compound & space group & system & functional & remark & result & lab value \\
\hline
hexagonal Ru$_3$Ni & P$\bar{6}$m2 & +1% biaxial strain in the (0001) plane & PBEsol & - & average DOS within approximately ±0.2 eV of the Fermi level 0.966 states/eV per atom; average Fermi velocity 4.160 10⁵ m/s; ΔE vs. the undeformed cell 4.899 meV atom⁻¹; mean in-plane stress σ$_∥$ (positive = tensile) 6.221 GPa & - \\
tetragonal zirconia & - & +1.5% uniaxial strain along [001] & PET-OMat-S (machine-learned potential) & - & volume per atom 11.7 Å3/atom & unstrained ZrO2 (P42/nmc): volume 11.16 Å³/atom (diffraction) \\
tetragonal In$_5$P$_3$As$_2$ & I$\bar{4}$m2 & - & rVV10 & doubtful: the gap is so narrow that the bands may be crossed or inverted & theoretical min. direct gap 0.093 eV & In5P3As2 (alloy, F-43m): band gap 0.93 eV (film, 4 K, photoluminescence) \\
orthorhombic NiSi (nickel monosilicide) & Pmmn & -2.25% uniaxial strain along [100] & PET-OMat-S (machine-learned potential) & - & lowest optical-branch frequency at the BZ center (negative for an imaginary mode) 169.1 1/cm & - \\
trigonal GaAl$_3$N$_4$ & P3m1 & - & HSE06@PBE & - & theoretical min. direct gap 4.711 eV & Al0.75Ga0.25N (alloy, wurtzite, P63mc): band gap 5.25 eV (film, 300 K, deep-UV photoluminescence) \\
MgGd3AlS7 & P63 & - & PBE+U & - & heat of formation -2.04 eV per atom & - \\
tetragonal Ba$_2$ZrHfO$_6$ & P4/mmm & on the lattice of Ba2ZrTiO6 & vdW-DF-C09 & doubtful & hole eff. mass (directional harmonic avg.) 1.163 mₑ & - \\
monoclinic HgZn$_3$S$_3$Te & Cm & +1.5% uniaxial strain along [001] & r2SCAN & - & volume per atom 23.3 Å3/atom & - \\
rhombohedral Hg$_2$BiBr & R3m & - & PBEsol+D3(BJ) & - & average DOS within approximately ±0.2 eV of the Fermi level 0.180 states/eV per atom; average Fermi velocity 3.616 10⁵ m/s & - \\
rhombohedral PbCdSSe & R3m & +1% biaxial strain in the (11-20) plane & PBEsol & - & ΔE vs. the undeformed cell 1.264 meV atom⁻¹; mean in-plane stress σ$_∥$ (positive = tensile) 0.935 GPa & - \\
Cd2Mg2S3Se & P3m1 & - & MACE-MPA-0 (machine-learned potential) & - & incompressibility 49 GPa & - \\
tetragonal EuFe$_2$As$_2$ (europium iron arsenide) & I4/mmm & - & r2SCAN & - & theoretical band gap 0.00 eV & band gap 0 eV (tetragonal ThCr2Si2-type, metallic, no gap) \\